Calculated properties

- indium tungsten nitride InWN₃ (Pmc2₁), +3% biaxial strain in the (001) plane: DFT-PBEsol photon energy at which the absorption coefficient reaches 10 μm⁻¹ 1.756 eV, reflectance (589 nm) 44.85 %, refractive index at a wavelength of 589 nm 4.772, k (589 nm) 1.139, refractive index at a wavelength of 193 nm 1.967, k (193 nm) 1.894
- Co₃PtNi₂ intermetallic (P3m1): EAM (force field) compression modulus 176 GPa
- TaNb2Si6 (I212121), I212121 order with 67% unlike pairs: DFT-PBEsol N(E) within ~0.4 eV of E_F 0.320 states/eV per atom, polycrystalline shear modulus in the Voigt-Reuss-Hill approximation 149.9 GPa, aggregate Young's modulus Y (VRH) 356.6 GPa, maximum zone-centre vibrational frequency of the computational cell 406.8 cm^-1, energy relative to the ordered C222 structure 0.030 meV atom⁻¹, Poisson's ratio (Voigt–Reuss–Hill average) 0.189
- Ti₅Sn intermetallic (Cmmm): DFT-HSE06 ΔH_f -0.20 eV atom⁻¹
- Fe₃CoNi₄ intermetallic (P4/mmm): PBEsol+DMFT long-time d-shell moment in the paramagnet (maximum over sites) 2.096 Bohr magnetons, max. instantaneous d moment 2.516 Bohr magnetons
- niobium titanium carbide Nb₄TiC₃ (P6₃/mmc): DFT-PBEsol average volume per atom 13.0 A^3/atom
- chalcopyrite cadmium tin arsenide, -1.5% biaxial strain in the (001) plane: sX-LDA theoretical band-gap energy 0.25 eV; vs experimental value: unstrained CdSnAs2 (I-42d): band gap 0.26 eV
- hafnium titanium carbide HfTiC (P4/nmm): SCAN+rVV10 ΔH_f -0.40 eV atom⁻¹
- C₂H₄N₂Se₂ (P2₁/c): HSE06+D3 average first-shell bond length around the Se site 1.796 Å
- Si₂H₂Cl₄ (P2₁/c): EV93 electron band mass 2.04 mₑ
- cadmium zinc tin oxide CdZnSnO₄ (Pmma), -1% uniaxial strain along [001]: DFT-PBEsol (remark: doubtful) reciprocal of the direction-averaged inverse hole effective mass 3.009 mₑ
- potassium aluminum hydride K₂AlH₅ (P4/mmm): DFT (LDA) ΔH_f -0.36 eV atom⁻¹
- C₁₀H₆Cl₂AuI₄N₂ (P1̄), -3% biaxial strain in the (001) plane: r2SCAN+rVV10 N(E) within ~0.4 eV of E_F 0.112 states/eV per atom
- titanium niobium vanadium silicide Ti₂NbVSi₄ (Pmmm): MACE-MPA-0 (machine-learned potential) ΔH_f -0.43 eV atom⁻¹
- aluminum arsenide (Pa3̄), on the lattice of GaAs: DFT-r2SCAN theoretical direct band gap 0.793 eV; vs experimental value: unstrained AlAs (zincblende, F-43m): smallest direct gap 3.14 eV (300 K, transmission)
- ordered Mg₀.₂Hg₀.₄Cd₀.₄Te (R3m): DFT-r2SCAN theoretical direct band gap 0.432 eV
- Ba2BiNbO6 (R3): rev-vdW-DF2 average volume per atom 17.0 A^3/atom
- Co5In2Ni (R3m), +2% biaxial strain in the (10-10) plane: DFT-r2SCAN average volume per atom 13.9 A^3/atom
- zirconium germanate (P4/nbm), +2% biaxial strain in the (001) plane: DSH theoretical band-gap energy 6.19 eV
- ZrTaGeSn (P3m1): PET-MAD-S 1.6 (machine-learned potential) lowest optical phonon frequency at Γ (imaginary shown as negative) 42.14 cm^-1
- manganese ruthenium phosphide MnRuP (P6̄2m): SevenNet-l3i5 (machine-learned potential) (remark: not the ground state) average volume per atom 13.3 A^3/atom
- potassium gallium bromide KGaBr₆ (P1): DFT-r2SCAN (remark: doubtful: the k-points may have missed a band edge, or a crossing of bands) electron band mass 2.36 mₑ
- molybdenum monoboride (I4₁/amd), +2% uniaxial strain along [001]: DFT-HSE06 N(E) within ~0.2 eV of E_F 0.267 states/eV per atom, strain energy E_s 6.225 meV atom⁻¹, uniaxial stress (+ tensile, − compressive) 9.777 GPa
- hafnium titanium chromium nitride HfTi₂Cr₂N₅ (R3m), +2.4% biaxial strain in the (0001) plane: DFT-HSE06 average volume per atom 10.0 A^3/atom
- Ni₃AgSb₂Bi (Cm): DFT-PBEsol N(E) within ~0.2 eV of E_F 0.452 states/eV per atom
- TiPd (P4/nmm): MN15-L N(E) within ~0.2 eV of E_F 0.885 states/eV per atom, mean magnitude of the group velocity on the Fermi surface 2.779 10⁵ m/s
- Cu₂AgPS₄ (I4̄2m): MACE-MPA-0 (machine-learned potential) average volume per atom 18.9 A^3/atom
- ordered Ba₁.₅Sr₁.₅Sn₀.₅Ge₁.₅Pb (C2): SevenNet-0 (machine-learned potential) average volume per atom 36.3 A^3/atom
- Ru₇Al₃ intermetallic (C2/m), at 2 GPa: DFT-PBEsol average volume per atom 13.3 A^3/atom
- RuPtAl₂ intermetallic (Fmm2): PBEsol+DMFT long-time d-shell moment in the paramagnet (maximum over sites) 0.087 Bohr magnetons, max. instantaneous d moment 1.368 Bohr magnetons, quasiparticle mass renormalization 1.073
- K₃TeO₄F (P4̄3m): DFT-PBEsol (remark: doubtful) reciprocal of the direction-averaged inverse hole effective mass 4.615 mₑ
- ordered MgYRh₂Sn₀.₅Si₁.₅ (P1): HISS theoretical band-gap energy 0.00 eV